{"formula": "Al2B2N3P", "sg": "P-6m2", "xc": "rev-vdW-DF2", "heat of formation [eV per atom]": 0.9}
{"formula": "rock-salt strontium sulfide", "sg": "Fm-3m", "case": "+1% [001] uniaxial strain", "xc": "PET-MAD-S 1.6 (machine-learned potential)", "cell volume per atom [Å³ per atom]": 28, "experiment": "unstrained SrS (Fm-3m): volume = 27.27 Å³/atom (diffraction)"}
{"formula": "Mg3ZnS4", "sg": "Pm-3m", "xc": "r²SCAN", "wavenumber of the lowest-lying optical phonon at the Brillouin zone centre (negative if imaginary) [cm⁻¹]": 28.91}
{"formula": "CsNaVO3", "sg": "Cmcm", "xc": "PBE+U", "heat of formation [eV per atom]": -2.3}
{"formula": "La2CdS4", "sg": "I-42d", "case": "constrained to the La2CdSe4 lattice", "xc": "PBE", "calculated Eg (direct) [eV]": 1.767, "experiment": "unstrained La2CdS4 (alloy, I-43d): band gap = 2.6 eV (300 K, optical)"}
{"formula": "TiSi2GeO8", "sg": "P-1", "case": "external pressure of 16 GPa", "xc": "PBEsol", "remark": "doubtful", "electron effective mass [mₑ]": 2.04}
{"formula": "Hf2CoRu2Si4", "sg": "Imm2", "xc": "PBE", "calculated E_gap [eV]": 0.0}
{"formula": "ScIn3O6", "sg": "P-3m1", "case": "-0.8% [11-20] uniaxial strain", "xc": "PBE", "avg. transverse strain εT [%]": 0.317}
{"formula": "wurtzite aluminum nitride", "case": "+0.8% [0001] uniaxial strain", "xc": "r²SCAN", "remark": "without LO-TO splitting", "highest phonon wavenumber at q = 0 (without LO–TO splitting) [cm⁻¹]": 739, "experiment": "AlN (F-43m): highest zone-centre phonon = 646 cm⁻¹ (film, infrared spectroscopic ellipsometry)"}
{"formula": "AgTe", "sg": "F-43m", "xc": "PBEsol", "density of states within about 0.2 eV of the Fermi energy [states/eV per atom]": 0.804, "Fermi velocity averaged over the Fermi surface [10⁵ m/s]": 6.014, "elastic stiffness coefficient c11 [GPa]": 52.80, "elastic stiffness coefficient c12 [GPa]": 53.05, "elastic stiffness coefficient c44 [GPa]": 3.54}
{"formula": "AuBiAsBr", "sg": "R3m", "xc": "PET-OMAD-S+D3(BJ) (machine-learned potential)", "cell volume per atom [Å³ per atom]": 29}
{"formula": "W3MoS6Te2", "sg": "Pm", "case": "(001) biaxial strain, ε = +0.75%", "xc": "PBE+D3(BJ)", "electron effective mass [mₑ]": 0.63}
{"formula": "InGa2AlP4", "sg": "Pm", "case": "(010) biaxial strain, ε = +1.5%", "xc": "CHGNet 0.3.0 (machine-learned potential)", "cell volume per atom [Å³ per atom]": 22}
{"formula": "SnCuO2", "sg": "P4mm", "xc": "vdW-DF-C09", "remark": "doubtful: it relaxed to a cell whose proportions differ from the given one's by over 8%", "heat of formation [eV per atom]": -1.0}
{"formula": "LiAg2CuSe2", "sg": "P-6m2", "xc": "PET-OMAD-S (machine-learned potential)", "remark": "without LO-TO splitting", "highest phonon wavenumber at q = 0 (without LO–TO splitting) [cm⁻¹]": 352}
{"formula": "HfZrNb2O8", "sg": "P2/m", "case": "+1.6% uniaxial strain along [001]", "xc": "PBE", "longest center-to-vertex distance in the Nb coordination polyhedron [Å]": 2.196, "avg. transverse strain εT [%]": -0.599}
{"formula": "β-tridymite silica", "sg": "P6_3/mmc", "case": "(0001) biaxial strain, ε = -2.4%", "xc": "Vashishta (force field)", "cell volume per atom [Å³ per atom]": 17, "experiment": "unstrained SiO2 (P63/mmc): volume = 15.23 Å³/atom (diffraction)"}
{"formula": "Ta", "sg": "Im-3m", "xc": "rev-vdW-DF2", "bulk modulus B [GPa]": 199, "experiment": "bulk modulus = 200 GPa (298 K, isothermal)"}
{"formula": "Ge2Si3C3Sn2", "sg": "R3m", "xc": "r²SCAN", "density of states within about 0.2 eV of the Fermi energy [states/eV per atom]": 0.142}
{"formula": "Zr3Si3N8", "sg": "R3", "xc": "HSE06@PBE", "calculated E_gap [eV]": 3.8}
{"formula": "K2Y2S3O", "sg": "Pm", "xc": "MS2", "hole effective mass (harmonic mean over directions) [mₑ]": 0.722}
{"formula": "AgCu2Sb", "sg": "R-3m", "case": "at 4.5 GPa", "xc": "LDA", "cell volume per atom [Å³ per atom]": 15}
{"formula": "SnGe3", "sg": "P3m1", "xc": "rSCAN", "heat of formation [eV per atom]": 0.1}
{"formula": "SrCdOTe", "sg": "Cmcm", "case": "constrained to the SrZnOTe lattice", "xc": "PBE", "average distance from each atom to its closest neighbor [Å]": 2.459, "mean bond length between the Cd site and its 2 nearest neighbours [Å]": 2.179}
{"formula": "CrNbCN", "sg": "R3m", "xc": "PBEsol", "heat of formation [eV per atom]": -0.6}
{"formula": "Hg2Zn2S3Se", "sg": "Pm", "xc": "PBE+D3", "cell volume per atom [Å³ per atom]": 23}
{"formula": "GeSiO4", "sg": "Cmmm", "case": "-0.75% [100] uniaxial strain", "xc": "PBEsol", "cell volume per atom [Å³ per atom]": 9}
{"formula": "Si7Ge", "sg": "P-43m", "case": "+2.4% biaxial strain in the (001) plane", "xc": "LDA (VWN)", "remark": "doubtful: the gap is so narrow that the bands may be crossed or inverted", "calculated Eg (direct) [eV]": 0.128}
{"formula": "kieserite-type MgH2SeO5", "sg": "C2/c", "case": "+1.5% [010] uniaxial strain", "xc": "HSE06@PBE", "calculated E_gap [eV]": 5.4}
{"formula": "NiFe", "sg": "Pm-3m", "xc": "PBEsol", "density of states within about 0.2 eV of the Fermi energy [states/eV per atom]": 1.632, "spin polarization near the Fermi level [%]": -81.75, "maximum spin magnetic moment on a single atom [Bohr magnetons]": 2.786, "experiment": "Fe0.5Ni0.5 (alloy, Fm-3m): ordered moment = 2.6 μB (for Fe, neutron diffraction and magnetometry)"}
{"formula": "Mn5Se8", "sg": "C2/m", "xc": "HSEsol", "calculated E_gap [eV]": 0.0}
{"formula": "Pb2ZrTiO6", "sg": "P4mm", "case": "+1% biaxial strain in the (001) plane", "xc": "LDA", "remark": "doubtful", "electron effective mass [mₑ]": 0.82}